Calculated properties

A (100)-oriented surface of Si3C (space group Pmn21, no. 31) (6.7 Å thick film) was studied in DFT-PBEsol, where its E_vac − E_VBM equals 4.73 eV.
Within HSE06@PBE, the (010) surface of Li2TaNbO6 (space group Amm2) (6.6 Å film) is found to have an E_vac − E_VBM of 9.03 eV.
Within HSE06@PBE, the (001) surface of alpha-PbF2 (space group Pnma) (3.8 Å film) is found to have an E_vac − E_VBM of 7.64 eV.
The (0001) surface of beta-Si3N4 (space group P63/m) (5.8 Å film) was studied in DFT-PBE, where its E_vac − E_VBM equals 5.96 eV.
Within DFT-PBE, a (11-20)-oriented surface of ordered Ga0.8Al0.2Sb (space group R3m, no. 160) (8.7 Å thick film) is found to have an E_vac − E_VBM of 4.55 eV.
Within DFT-PBEsol, the (110) surface of zinc-blende GaP (space group F-43m) (9.7 Å film) is found to have an E_vac − E_VBM of 5.36 eV. Experiment gives it an ionisation energy of 6.01 eV ((110) face).
A (110)-oriented surface of CsTlClI (space group P4mm, no. 99) (10.3 Å thick film) was studied in DFT-PBEsol, where its E_vac − E_VBM equals 4.89 eV.
An atomically thin sheet of ordered InSe0.5S0.5 (space group P-3m1, no. 164) (thickness of 2 layers) was studied in vdW-DF-cx, where its E_vac − E_VBM equals 5.88 eV.
An atomically thin sheet of ordered HfS1.5Se0.5 (space group Cm, no. 8) (1 ML) was studied in r2SCAN+D3(BJ)+SOC, where its E_vac − E_VBM equals 6.28 eV.
Within WC, the (11-20) surface of InAl2As3 (space group P3m1) (4.1 Å film) is found to have an E_vac − E_VBM of 5.41 eV.
Within DFT (r2SCAN), a (010)-oriented surface of ordered Ta0.5Nb0.5WO4 (space group Cmm2, no. 35) (3.5 Å thick film) is found to have an E_vac − E_VBM of 5.11 eV.
Within DFT-PBEsol, a (010)-oriented surface of monoclinic CaC2-II (8.2 Å thick film) is found to have an E_vac − E_VBM of 5.30 eV.